SnGeSSe₃ in #156, +1.6% biaxial strain in the (0001) plane by BEEF-vdW => volume 26.9 Å³/atom
C₁₂H₁₀Cl₂HgN₂O₄ in #2, at 2 GPa by rVV10 => volume 10.1 Å³/atom; vs measured: C12H10Cl2HgN2O4 (P-1) at ambient pressure: volume = 11.63 Å³/atom (298 K, diffraction)
NaMg2InSe4 in C2 by HSE06 hybrid DFT (remark: doubtful: it includes the strain energy of another functional's geometry) => energy relative to the I-42m order 12.43 meV/atom
Pb₅S₃SeTe in #160 by SevenNet-l3i5 (machine-learned potential) => energy of formation -0.51 eV/atom
CsNiRhCl₆ in #162 by DFT (PBEsol) => lattice constant a 6.113 Å, lattice constant c 15.65 Å, density 3.325 g/cm³, mean distance to the nearest neighbour 2.439 Å, shortest distance from Ni to its first shell of neighbours 2.332 Å, longest distance from Ni to its first shell of neighbours 2.332 Å
MoSeTe in #156, on the lattice of MnSeTe by LDA (VWN) => calculated band gap 0.00 eV
Ru₂In₃Pb in #47 by HSE03+SOC (remark: doubtful: it includes the strain energy of another functional's geometry) => energy relative to the Fmmm order 4.996 meV/atom
La4AlSbSe2 in P2/m by DFT (PBEsol) => mean distance from the Al site to its 6 nearest neighbours 3.151 Å